Computed values

Compound & Space group & System & measured & Method & Remark & Result \\
\hline
ScIn2Al3N6 & P3m1 & neutral O interstitial, 36-atom cell, from the pure elements & - & MACE-MPA-0 (machine-learned potential) & - & E_form -1.10 eV \\
CdPbTe2 & R3m & - & - & r²SCAN & - & theoretical largest Eg near the Fermi energy 0.872 eV; theoretical gap between the highest occupied and lowest unoccupied levels 0.872 eV \\
monoclinic ZrO2 & P21/c & (001) surface, 5.2 Å film & bulk ZrO2 (P21/c): band gap 5.3 eV & GGA-PBEsol & - & theoretical E_gap 3.93 eV \\
N5Ti4Zr4 & P-4m2 & Pb replacing Ti (PbTi) (site 1 of 2), 1 in 8 & - & MACE-MPA-0 (machine-learned potential) & - & substitutional energy 2.10 eV \\
indium bismuthide (InBi) & P4/nmm & (100) facet, 12.2 Å film & - & RPBE & - & work function 3.60 eV \\
H2NiO2 & P-3m1 & sheet, 1 layer & - & r2SCAN+rVV10 & - & CBM effective mass 0.71 m0 \\
C5Si3 & P-43m & - & - & GGA-PBEsol & - & cell volume per atom 9.3 A^3/atom \\
1T-titanium disulfide & - & under +3% of biaxial strain in the (0001) plane & - & PBE+D3(BJ) & - & DOS within ~0.4 eV of EF 0.206 states/eV per atom \\
CrNbS4 & P-6m2 & neutral vacancy on the S sublattice (VS) (next to 3 Cr), 24-atom cell, from the pure elements & - & rVV10 & doubtful: the reference from which the result counts may be unsound & E_form 1.91 eV \\
TiV4Si3 & I4/mcm & - & - & GGA-PBE & - & formation enthalpy -0.56 eV/atom \\
In3NaP4Sr & P-43m & Cd replacing Na (CdNa), 1 in 4 & - & GGA-PBE & - & theoretical gap between the highest occupied and lowest unoccupied levels 0.000 eV \\
Al3Ga2InP6 & Cm & neutral vacancy on the Al sublattice (VAl) (site 3 of 3), 36-atom cell, from the pure elements & - & PBE+D3 & doubtful: it includes the strain energy of another functional's geometry & E_form 3.38 eV \\
Se2SnTe2W & P-1 & - & - & LAK & - & theoretical E_gap 0.00 eV \\
sodium trivanadate (NaV3O8) & P21/m & Hf replacing vanadium (Hf_{V}) (5-fold site), 16.7% Hf & - & GGA-PBEsol & - & lattice parameter a 7.415 Å; lattice parameter b 3.639 Å; cell parameter along the c axis 12.32 Å; average bond length at the dopant site (5 nearest neighbors) 2.020 Å; volume change per atom 4.484 % \\
Hf4Se3Te5 & P3m1 & - & - & DFT-LDA & - & DOS within ~0.4 eV of EF 0.262 states/eV per atom \\
GePt2Si & Pmc21 & (010) facet, 6.1 Å film & - & GGA-PBEsol & - & work function 4.76 eV \\